According to r2SCAN, Br6Rb3Sc (space group R-3) has a lattice constant a of 8.408 Å, a lattice constant c of 18.96 Å, a density of 3.350 g/cm³ and a mean distance to the nearest neighbour of 2.892 Å.

According to HSE06, BaF6Ta2 (space group P-31m) has a lattice constant a of 4.751 Å, a lattice constant c of 6.892 Å, a density of 7.557 g/cm³, a mean distance to the nearest neighbour of 2.240 Å and a mean distance from Ta to its 6 nearest neighbours of 2.199 Å.

At the r2SCAN level, AgBa2P (space group R3m) shows a lattice constant a of 4.667 Å, a lattice constant c of 24.54 Å, a density of 4.449 g/cm³ and a mean distance to the nearest neighbour of 3.280 Å.

According to r2SCAN, PdAg5 (space group Cmmm) (+2.4% biaxial strain in the (100) plane) has a lattice constant a of 3.959 Å, a lattice constant b of 12.40 Å, a lattice constant c of 4.163 Å, a density of 10.49 g/cm³, a mean distance to the nearest neighbour of 2.846 Å and a shortest distance from Pd to its first shell of neighbours of 2.848 Å.

At the r2SCAN level, ordered CsBaAs0.5Sb0.5 (space group P4mm) shows a lattice constant a of 5.852 Å, a lattice constant c of 8.674 Å, a density of 4.121 g/cm³, a mean distance to the nearest neighbour of 3.462 Å and a mean distance from Ba to its 4 nearest neighbours of 3.389 Å.

At the r2SCAN level, zirconium orthogermanate (space group I41/amd) (+1% equibiaxial strain in (001)) shows a lattice constant a of 6.779 Å, a lattice constant c of 6.235 Å, a density of 5.281 g/cm³, a mean distance to the nearest neighbour of 1.814 Å, a shortest distance from Ge to its first shell of neighbours of 1.746 Å and a longest distance from Ge to its first shell of neighbours of 1.746 Å. When unstrained ZrGeO4 (I41/amd) is measured, a = 6.694, c = 6.265 Å (powder, X-ray diffraction).

According to r2SCAN, CaPbSe2 (space group Cmmm) has a lattice constant a of 6.067 Å, a lattice constant b of 6.075 Å, a lattice constant c of 6.073 Å, a density of 6.013 g/cm³, a mean distance to the nearest neighbour of 3.034 Å and a mean distance from Pb to its 6 nearest neighbours of 3.036 Å.

According to r2SCAN+D3(BJ), Hf3S3SeTe2 (space group P31m) has a lattice constant a of 6.516 Å, a lattice constant c of 6.328 Å, a density of 6.893 g/cm³, a mean distance to the nearest neighbour of 2.630 Å, a shortest distance from Te to its first shell of neighbours of 2.880 Å and a longest distance from Te to its first shell of neighbours of 2.880 Å.

At the r2SCAN level, ReB2-type ruthenium diboride shows a lattice constant a of 2.911 Å, a lattice constant c of 7.247 Å, a density of 7.661 g/cm³ and a mean distance to the nearest neighbour of 1.962 Å. When RuB2 (Pmmn) is measured, the density is 7.567 g/cm³ (X-ray).

According to r2SCAN, B20 MnSi (space group P213) has a lattice constant a of 4.556 Å, a density of 5.830 g/cm³ and a mean distance to the nearest neighbour of 2.319 Å. In the lab, it shows a = 4.556 Å (diffraction) and a density of 5.88 g/cm³.

According to r2SCAN, BaMgAu2Al2 (space group P-3m1) has a lattice constant a of 4.503 Å, a lattice constant c of 7.921 Å, a density of 7.277 g/cm³ and a mean distance to the nearest neighbour of 2.831 Å.

At the HSE06 level, Au2S (space group Pn-3m) shows a lattice constant a of 5.304 Å, a density of 9.482 g/cm³, a mean distance to the nearest neighbour of 2.297 Å, a shortest distance from S to its first shell of neighbours of 2.297 Å and a longest distance from S to its first shell of neighbours of 2.297 Å. In experiments on it, a = 5.021 Å (diffraction) and the density is 11 g/cm³ (cubic, 298 K).

At the r2SCAN level, Ag2CdS4Si (space group Pmn21) (+2.4% equibiaxial strain in (010)) shows a lattice constant a of 7.832 Å, a lattice constant b of 6.842 Å, a lattice constant c of 6.765 Å, a density of 4.439 g/cm³, a mean distance to the nearest neighbour of 2.289 Å and a shortest distance from Si to its first shell of neighbours of 2.134 Å. Measurements on Ag2CdS4Si (Pmn21) find a = 7.957 Å (single crystal, 294 K, single-crystal X-ray diffraction, on the paper's own axes).

At the HSE06 level, ordered Hg0.5Zn0.5S (space group Pna21) shows a lattice constant a of 6.913 Å, a lattice constant b of 8.019 Å, a lattice constant c of 6.559 Å, a density of 6.030 g/cm³, a mean distance to the nearest neighbour of 2.402 Å and a shortest distance from Zn to its first shell of neighbours of 2.348 Å.

According to r2SCAN, YRh4CuGa2 (space group P4/mmm) has a lattice constant a of 4.344 Å, a lattice constant c of 6.231 Å, a density of 9.936 g/cm³ and a mean distance to the nearest neighbour of 2.634 Å.

According to r2SCAN, Ga3O7V (space group R3m) (-1% equibiaxial strain in (11-20)) has a lattice constant a of 8.035 Å, a lattice constant c of 6.871 Å, a density of 4.776 g/cm³, a mean distance to the nearest neighbour of 1.789 Å, a shortest distance from Ga to its first shell of neighbours of 1.847 Å and a longest distance from Ga to its first shell of neighbours of 2.025 Å.

According to r2SCAN, Au4V (space group I4/mmm) (+1.5% equibiaxial strain in (001)) has a lattice constant a of 2.896 Å, a lattice constant c of 19.98 Å, a density of 16.63 g/cm³, a mean distance to the nearest neighbour of 2.801 Å, a shortest distance from Au to its first shell of neighbours of 2.738 Å and a longest distance from Au to its first shell of neighbours of 2.954 Å.

At the r2SCAN level, BeHgS2 (space group P-4m2) (uniaxial [001] strain of -1.5%) shows a lattice constant a of 3.734 Å, a lattice constant c of 5.595 Å, a density of 5.827 g/cm³, a mean distance to the nearest neighbour of 2.252 Å, a shortest distance from Hg to its first shell of neighbours of 2.536 Å and a longest distance from Hg to its first shell of neighbours of 2.536 Å.

According to r2SCAN, Nowotny–Juza lithium zinc phosphide (at p = 3 GPa) has a lattice constant a of 5.627 Å, a density of 3.850 g/cm³, a mean distance to the nearest neighbour of 2.437 Å, a shortest distance from Li to its first shell of neighbours of 2.437 Å, a longest distance from Li to its first shell of neighbours of 2.437 Å and a change in volume of -3.906 %. In the lab, LiZnP (antifluorite type, F-43m) at ambient pressure shows a = 5.78 Å.

At the r2SCAN level, B3V2 (space group Cmcm) (+2% equibiaxial strain in (001)) shows a lattice constant a of 3.082 Å, a lattice constant b of 18.70 Å, a lattice constant c of 2.949 Å, a density of 5.247 g/cm³, a mean distance to the nearest neighbour of 1.955 Å and a shortest distance from B to its first shell of neighbours of 1.723 Å. In experiments on B3V2 (Cmcm), a = 3.06, b = 18.429, c = 2.984 Å (diffraction, on the paper's own axes).

According to r2SCAN+D3(BJ), HfPtSSe3 (space group P3m1) has a lattice constant a of 3.694 Å, a lattice constant c of 11.62 Å, a density of 7.772 g/cm³, a mean distance to the nearest neighbour of 2.545 Å, a shortest distance from Se to its first shell of neighbours of 2.505 Å and a longest distance from Se to its first shell of neighbours of 2.668 Å.

According to r2SCAN, SrCaF2 (space group R-3m) has a lattice constant a of 4.140 Å, a lattice constant c of 18.62 Å, a density of 2.988 g/cm³ and a mean distance to the nearest neighbour of 2.338 Å.

According to HSE06, BeSTe2Zn2 (space group P63mc) (+1.5% equibiaxial strain in (11-20)) has a lattice constant a of 4.089 Å, a lattice constant c of 20.29 Å, a density of 4.886 g/cm³, a mean distance to the nearest neighbour of 2.391 Å, a shortest distance from Te to its first shell of neighbours of 2.493 Å and a longest distance from Te to its first shell of neighbours of 2.679 Å.

At the r2SCAN+D3(BJ) level, BrClN (space group P-1) shows a lattice constant a of 3.956 Å, a lattice constant b of 6.522 Å, a lattice constant c of 6.890 Å, a density of 2.635 g/cm³, a mean distance to the nearest neighbour of 1.961 Å and a mean distance from Br to its 2 nearest neighbours of 2.395 Å.